DFT results

Heusler MnFe₂Si(110) (5.8 Å film) was studied in DFT-LDA, where its N(E) within ~0.2 eV of EF equals 1.144 states/eV per atom, its spin polarization ratio near the Fermi energy equals 38.21 % and its maximum site-projected spin moment equals 2.157 μ_B.

A sheet of SnBiSbTe₄ was studied in r2SCAN meta-GGA (remark: doubtful: it includes the strain energy of another functional's geometry), where its E_f equals -0.20 eV/atom.

A neutral vacancy on the In sublattice (site 5 of 6) in ordered InAs₀.₇₅Sb₀.₂₅ [Cm, No. 8] (32-atom cell) was studied in r2SCAN meta-GGA, where its calculated electronic gap between occupied and empty levels equals 0.000 eV.

Co on the Li site in KLiTe [P4/nmm, No. 129] (under +1.5% of biaxial strain in the (001) plane, 25% Co) was studied in HSE06 hybrid DFT (remark: doubtful: the run may have ended in a false, metastable or unconverged electronic or spin state), where its calculated widest gap in the density of states around EF equals 2.033 eV and its calculated electronic gap between occupied and empty levels equals 0.000 eV.

Within DFT (PBE), a neutral vacancy on the Si sublattice in TaSiC₂ [P3m1, No. 156] (36-atom cell) is found to have a N(E) within ~0.4 eV of EF of 0.331 states/eV per atom.

rutile HfO₂ was studied in HSE06 hybrid DFT, where its calculated bandgap energy equals 5.58 eV. As measured, HfO2 (phase not stated) has a band gap of 5.68 eV (approximate value).

A sheet of WS₂ (under +1.2% of biaxial strain in its plane) was studied in DFT (PBEsol), where its electron affinity equals 4.02 eV.

Within PW91, TaNbN(112̄0) [P3m1, No. 156] (6.2 Å film) (remark: doubtful: it includes the strain energy of another functional's geometry) is found to have a surface energy of 2.78 J/m^2.

Within DFT (PBEsol), a neutral vacancy on the Ti sublattice (site 3 of 3) in Ti₃Hf₂C₂N₃ [R3m, No. 160] (40-atom cell) is found to have an average displacement of first-nearest-neighbor atoms away from the defect site of 0.076 Å and a largest displacement magnitude among host-lattice atoms of 0.093 Å.

chalcopyrite-type NaPN₂(110) (7.0 Å film) was studied in DFT (PBEsol), where its electron affinity equals 2.31 eV.

Within PW91, Li₂AuNiO₄(100) [I4̄m2, No. 119] (4.3 Å film) (remark: doubtful) is found to have a N(E) within ~0.2 eV of EF of 0.360 states/eV per atom.

1T-CrTe2 [P-3m1] was studied in vdW-DF-C09, where its magnetization M equals 0.81 μB per atom. When CrTe2 (P-3m1) is measured, the saturation moment per atom is 0.5667 μB.